[DFT (r2SCAN)] monoclinic Ag4OF in P2/m: net spin moment = 0.03 Bohr magnetons per atom
[DFT (r2SCAN)] tetragonal ScTi2SnN in P4/mmm: size of the N NMR quadrupolar coupling C_Q = 0.665 MHz, highest zero-field quadrupole resonance frequency of the N nuclei = 0.508 MHz
[r2SCAN+U+rVV10] orthorhombic Pb3VCl8 in C222: μ_0M_s = 0.093 T
[r2SCAN+rVV10] triclinic C11H8Cl3HgN3O in P-1: E_hull = 275 meV per atom, cohesive energy per atom = 4.82 eV per atom, D_calc = 2.62 g/cm3, energy of formation including the spin-orbit interaction = -0.171 eV per atom
[r2SCAN+rVV10] K2Hf(OH)6 in R-3: formation energy = -1.84 eV per atom
[r2SCAN+rVV10] monoclinic Co3PtSe8 in C2/m: average interband contribution to Im(ε) in the 800–2500 nm range = 24
[r2SCAN+rVV10] trigonal ordered Cs1.5K0.5AgH3 in P-3m1: electric field gradient V_zz at K = 0.47 ×10²¹ V/m², EFG asymmetry parameter η at the K site = 0.00, size of the K NMR quadrupolar coupling C_Q = 0.691 MHz, highest zero-field quadrupole resonance frequency of the K nuclei = 0.345 MHz, electric field gradient V_zz at Ag = 36.2 ×10²¹ V/m², EFG asymmetry parameter η at the Ag site = 0.00
[DFT (r2SCAN)] triclinic Pb2RhF8 in P-1: atomic volume = 16.0 Å^3/atom
[DFT (r2SCAN)] Hf2CuGe in P21/m: minimum Cu–Ge interatomic distance = 2.42 Å, minimum Hf–Cu interatomic distance = 2.72 Å
[DFT (r2SCAN)] orthorhombic La2Pt4Zn5 in Fmmm: interband contribution to ε_2 at 0.5 eV = 99, interband contribution to ε_2 at 0.75 eV = 54, interband contribution to ε_2 at 1 eV = 30, interband contribution to ε_2 at 1.25 eV = 25, interband contribution to ε_2 at 1.5 eV = 23, interband contribution to ε_2 at 2 eV = 13
[DFT (r2SCAN)] orthorhombic PtSi2 in Pnnm: wavelength of the reflectance dip = 730 nm, reflectivity at the bottom of the spectral dip = 30 %
[r2SCAN+U] monoclinic CuIn2F8 in C2/m: number of electrons in occupied 3d states per Cu atom = 9.1, centre of gravity of the occupied Cu 3d states with respect to the top of the valence band = -2.70 eV, number of electrons in occupied 5s states per In atom = 0.4, centre of gravity of the occupied In 5s states with respect to the top of the valence band = -5.56 eV, number of electrons in occupied 5p states per In atom = 0.5, centre of gravity of the occupied In 5p states with respect to the top of the valence band = -3.86 eV
[r2SCAN+rVV10] monoclinic C18H16Br2N4 in P21/c: number of electrons in occupied 4p states per Br atom = 5.0, centre of gravity of the occupied Br 4p states with respect to the top of the valence band = -2.86 eV
[DFT (r2SCAN)] monoclinic LaMoN3 in C2/c: K/μ = 2.38, longitudinal sound velocity v_L = 5.01 km s⁻¹, shear sound velocity = 2.60 km s⁻¹, Debye sound velocity v_D = 2.91 km s⁻¹, θ_D = 342 K, minimum lattice thermal conductivity = 0.88 W/(m K)
[DFT (r2SCAN)] PtCuZn3 in C2/c: real dielectric function ε_1(633 nm) = -12, absorptive part ε_2 of the complex permittivity for 633 nm light = 12
[DFT (r2SCAN)] hexagonal Ca3Ag3SbP2 in P-62m: formation energy = -0.85 eV per atom
[DFT (r2SCAN)] cubic CaMg2 in Fd-3m: bulk modulus K = 32 GPa [experiment: CaMg2 (P63/mmc): bulk modulus = 28.9 GPa]
[r2SCAN+rVV10] PbTe in P63/mmc: atomic volume = 42.2 Å^3/atom [experiment: PbTe (Fm-3m): volume = 33.73 Å³/atom (diffraction)]
[DFT (r2SCAN)] thoreaulite (SnTa2O6): 46 component of the elastic stiffness tensor in Voigt notation = 11.8 GPa
[DFT (r2SCAN)] scheelite-type CaMoO4 in I41/a: average QTAIM atomic volume of Ca = 11.6 Å3, average QTAIM atomic volume of Mo = 9.7 Å3, average QTAIM atomic volume of O = 14.1 Å3
[DFT (r2SCAN)] Al5As2PSe3 in Pmm2: minimum Al–Se interatomic distance = 2.32 Å, minimum Al–P interatomic distance = 2.37 Å, minimum Al–As interatomic distance = 2.44 Å
[hybrid DFT (HSE06)] monoclinic Cu2ZrSe3 in P21/m: theoretical E_g (direct) = 1.09 eV, theoretical band gap in the presence of spin-orbit coupling = 1.01 eV
[DFT (r2SCAN)] rhombohedral Zr2BSe in R-3m: Zr 4d partial density of states at the Fermi level per eV per Zr atom = 0.50, B 2p partial density of states at the Fermi level per eV per B atom = 0.13, Se 4p partial density of states at the Fermi level per eV per Se atom = 0.11
[r2SCAN+rVV10] monoclinic AgNb2PS10 in C2/c: mean Bader charge on silver atoms = 0.50 e, mean Bader charge on niobium atoms = 1.71 e, mean Bader charge on phosphorus atoms = 1.58 e, mean Bader charge on sulfur atoms = -0.55 e
[r2SCAN+U+rVV10] monoclinic Cu5PuBr12 in C2/m: plasma frequency ω_p = 0.30 eV, Fermi velocity v_F (rms) = 0.67 ×10⁵ m/s, ρ_0λ product = 478 ×10⁻¹⁶ Ω m², lowest free-carrier plasma energy = 0.06 eV, ħω_p (max) = 0.49 eV, ρλ product along the best axis = 202 ×10⁻¹⁶ Ω m²
[DFT (r2SCAN)] hexagonal La3CrAl3Ge2 in P-62m: bulk modulus K = 71 GPa
[r2SCAN+rVV10] monoclinic Ba2GaBiO in P21/m: 11 component of the elastic stiffness tensor in Voigt notation = 59.3 GPa, 12 component of the elastic stiffness tensor in Voigt notation = 16.9 GPa, 13 component of the elastic stiffness tensor in Voigt notation = 21.2 GPa, 22 component of the elastic stiffness tensor in Voigt notation = 69.4 GPa, 23 component of the elastic stiffness tensor in Voigt notation = 33.4 GPa, 33 component of the elastic stiffness tensor in Voigt notation = 60.1 GPa
[DFT (r2SCAN)] monoclinic CuCd2GaS4 in Cm: electron effective mass m_e* along the b direction = 0.13 m_0, effective mass m_n* for electrons 5° away from the c axis = 0.17 m_0, effective mass of electrons at an angle of 5° to the normal of the (100) plane = 0.21 m_0
[r2SCAN+rVV10] orthorhombic CaPbMnSe3 in Cmcm: formation energy = -1.22 eV per atom
[DFT (r2SCAN)] monoclinic La2ZnRuO6 in P21/m: splitting between the top valence band and the next same-spin band = 0.00 eV
[DFT (r2SCAN)] tetragonal Ta4Nb5In in P4/mmm: mean Bader charge on tantalum atoms = -0.08 e, mean Bader charge on niobium atoms = 0.19 e, mean Bader charge on indium atoms = -0.61 e
[DFT (r2SCAN)] tetragonal ZrNbIn2 in P4/mmm: average QTAIM atomic volume of Zr = 16.4 Å3, average QTAIM atomic volume of Nb = 20.1 Å3, average QTAIM atomic volume of In = 22.9 Å3